Simulation summary

crystal, space group, system, theory, remark, result, experiment
SiCl₄, I4̄3m, -, rev-vdW-DF2, -, onset of strong absorption (10 per μm) 6.033 eV; reflectance at 589 nm 6.823 %; refractive index at 589 nm 1.707; extinction coefficient at 589 nm 0.000; refractive index at 193 nm 2.264; extinction coefficient at 193 nm 0.185, -
LaIrSbO6, P-31c, -, HSE06, -, magnetic moment 0.11 μB per atom, -
Hf2CSe, P63/mmc, +0.8% biaxial strain in the (0001) plane, WC, -, theoretical band gap 0.00 eV, -
InSb4Se7, P-3m1, on the lattice of InSb4Te7, rev-vdW-DF2, -, density of states within about 0.4 eV of the Fermi level 0.283 states/eV per atom, -
L12 TaIr₃, Pm3̄m, -, r2SCAN, -, volume 14.8 Å³ per atom, volume = 14.70 Å³/atom (diffraction)
Ga₂TeS, R3m, "uniaxial ε_[11̄00] = -3%, ε_⊥ = 0", r2SCAN+D3(BJ), -, "energy relative to the unstrained cell 7.292 meV/atom; uniaxial stress, positive in tension -2.964 GPa", -
Sn₃GeC₁₀, R3m, -, r2SCAN, -, density 5.807 g/cm³; mean distance to the nearest neighbour 1.697 Å; lattice constant a 3.162 Å; lattice constant c 54.38 Å; mean distance from the C site to its 4 nearest neighbours 1.870 Å, -
HfZrAl₄, F4̄3m, -, MGGAC, -, density of states within about 0.2 eV of the Fermi level 0.310 states/eV per atom, -
Fe₂Ru₉Cu, P4/mmm, "(001) biaxial strain, ε = -0.75%", PBEsol, -, magnetic moment 0.06 μB per atom, -
Ga2Te5, Cmc21, -, PET-MAD-S 1.6+D3(BJ) (machine-learned potential), -, volume 32.1 Å³ per atom, -
Ti₂Pd₂GaSb, Ama2, -, r2SCAN, doubtful, electron effective mass 1.13 electron masses, -
InAl₃Te₄, P6₃mc, -, MACE-MPA-0+D3(BJ) (machine-learned potential), -, bulk modulus 23 GPa, -